DFT results

Compound; Symmetry; Functional; V/N [Å^3/atom]; expt.
ordered Cs0.5K0.5YCdN2; I-42m, tetragonal; MACE-MPA-0 (machine-learned potential); 24.6; -
orthorhombic tridymite (silicon dioxide); C222_1, orthorhombic; SevenNet-0+D3(BJ) (machine-learned potential); 14.6; volume 15.08 Å³/atom (diffraction)